DFT results

Task: estimate the r²SCAN+rVV10 result for Sn5Sb2Te8 (R-3m, No. 166).
Answer: volume 32 Å³ per atom

Task: estimate the r2SCAN result for ZnPd2Zr (I4/mmm, No. 139) (nonmagnetic calculation).
Answer: volume 16 Å³ per atom

Task: estimate the r2SCAN result for ClOF3 (Cm, No. 8).
Answer: volume 15 Å³ per atom

Task: estimate the r2SCAN result for Ca2MnO3 (Fddd).
Answer: volume 13 Å³ per atom

Q: What does r²SCAN+rVV10 give for Ag2KRb2Cl5 (Immm, No. 71)?
A: The volume is 29 Å³ per atom.

Q: What does PBE give for SnMgLaI (P-3m1, No. 164)?
A: The volume is 38 Å³ per atom.

Q: What does r2SCAN give for double perovskite TaYSr2O6?
A: The volume is 14 Å³ per atom.
As measured, it has a volume of 14.04 Å³/atom (293 K, diffraction).

Q: What does PBE0 give for TiSrF6 (R-3m, No. 166)?
A: The volume is 13 Å³ per atom.

Q: What does r2SCAN give for Ga2Eu (Imma, No. 74)?
A: The volume is 22 Å³ per atom.
Experimentally, Ga2Eu (Imma) has a volume of 22.42 Å³/atom (diffraction).

Task: estimate the PBE result for KZnSb (P63/mmc).
Answer: volume 32 Å³ per atom
Measurements on it find a volume of 31.24 Å³/atom (diffraction).

Q: What does r2SCAN give for LaPtIn (P-62m)?
A: The volume is 24 Å³ per atom.

Task: estimate the PBE result for cubic Mn3Sb.
Answer: volume 15 Å³ per atom

Task: estimate the r2SCAN result for InAlB2O6 (R-3, No. 148).
Answer: volume 9 Å³ per atom

Q: What does r²SCAN+U+rVV10 give for Mn(HCO3)2 (P21/c)?
A: The volume is 10 Å³ per atom.

Q: What does PBE give for OsW2Ta4Si2 (I4/mcm, No. 140) (nonmagnetic calculation)?
A: The volume is 16 Å³ per atom.

Task: estimate the r²SCAN+rVV10 result for cubic Rb3Sb.
Answer: volume 42 Å³ per atom

Q: What does PBE give for CsTe (P-62m, No. 189)?
A: The volume is 55 Å³ per atom.

Q: What does r²SCAN+U give for MnF3 (C2/c, No. 15)?
A: The volume is 13 Å³ per atom.
Experiment gives it a volume of 12.55 Å³/atom (diffraction).

Q: What does HSEsol give for PdCs2Cl4 (C2/m, No. 12)?
A: The volume is 35 Å³ per atom.
Experimentally, PdCs2Cl4 (P4/mmm) has a volume of 36.76 Å³/atom (diffraction).

Task: estimate the r²SCAN+rVV10 result for Li2(HF)2(HF2)2·H2O (C2, No. 5).
Answer: volume 10 Å³ per atom

Q: What does r²SCAN+rVV10 give for SiCl2F2 (Fdd2, No. 43)?
A: The volume is 22 Å³ per atom.

Task: estimate the r²SCAN+rVV10 result for KTlRuCl4 (I4mm).
Answer: volume 25 Å³ per atom

Task: estimate the r²SCAN+rVV10 result for SnSc2F8 (P4/nmm, No. 129).
Answer: volume 17 Å³ per atom

Task: estimate the r2SCAN result for Ni2MgSm4B6 (R-3m, No. 166).
Answer: volume 15 Å³ per atom